We ran HSEsol on ordered PbZr0.5Ti0.5O3 (No. 44) (+4.5% shear strain between [010] and [001]) and found that its computed minimum direct energy gap is 4.221 eV.

We ran RPBE on TaMoS3Se (No. 156) (+2% uniaxial strain along [1-100], other dimensions held) and found that its electronic DOS in a window of about ±0.2 eV centered on the Fermi energy is 0.416 states/eV per atom.

We ran PBEsol on Y2AgO4 (No. 139) (at 4 GPa) and found that its lattice parameter a is 3.972 Å, its lattice parameter c is 11.25 Å, its calculated density is 6.543 g/cm3, its average nearest-neighbour interatomic distance is 2.141 Å, its minimum first-shell distance around Y is 2.258 Å and its longest center-to-vertex distance in the Y coordination polyhedron is 2.258 Å.

We ran revPBE on fcc Au and found that its bulk modulus K is 127 GPa. Experimentally, it has a bulk modulus of 166 GPa (fcc).

When WTa3SeTe7 (No. 6) is calculated with LDA, the computed energy band gap is 0.00 eV.

We ran MACE-MPA-0+D3(BJ) (machine-learned potential) on ScCu2GaO4 (P-3m1) and found that its formation enthalpy is -1.98 eV per atom.

When W2Ag (No. 69) (+1.5% uniaxial strain along [100], other dimensions held) is calculated with PBE+SOC, the computed energy band gap is 0.00 eV.

When RuAsP (Pmn21) is calculated with HSE06, the computed energy band gap is 1.12 eV. Experiment gives RuAsP (phase not stated) an optical gap of 0.8 eV (298 K, approximate, sintered powder, diffuse reflectance).

When cubic GaN is calculated with PBE, the mean atomic volume is 11.8 Å^3/atom. Experimentally, GaN (P63mc) has a volume of 11.52 Å³/atom (diffraction).

We ran PBEsol on CoNiB (No. 46) and found that its lattice parameter a is 4.157 Å, its unit-cell edge length b is 4.916 Å, its lattice parameter c is 4.921 Å, its calculated density is 8.483 g/cm3, its average nearest-neighbour interatomic distance is 2.092 Å and its minimum first-shell distance around Co is 2.095 Å.

When zinc-blende MgSe (F-43m) is calculated with PET-OMat-S (machine-learned potential), the formation enthalpy is -1.25 eV per atom. Experimentally, MgSe (phase not stated) has a formation enthalpy of -65.2 kcal/mol, or -1.41 eV/atom (298 K).

We ran PBE+D3(BJ) on MnNbS4 (No. 187) (remark: not the ground state) and found that its electronic DOS in a window of about ±0.2 eV centered on the Fermi energy is 0.704 states/eV per atom, its spin polarisation near the Fermi level is 29.95 % and its largest single-site spin moment (m_max) is 1.272 μ_B.

We ran r2SCAN on PdNi2 (No. 164) (remark: without LO-TO splitting) and found that its highest-frequency Γ mode without LO–TO splitting is 270 cm⁻¹.

When fcc Ir (No. 225) is calculated with PBE, the C44 is 254.1 GPa. Experimentally, it has a C44 of 256 GPa (fcc, 298 K).

We ran SevenNet-l3i5 (machine-learned potential) on V3Mn3Sn2 (No. 38) (+1.6% biaxial strain in the (001) plane) and found that its mean atomic volume is 14.8 Å^3/atom.

When Ga4Te2SeS (Cm) is calculated with PBE+D3(BJ), the mean atomic volume is 26.4 Å^3/atom.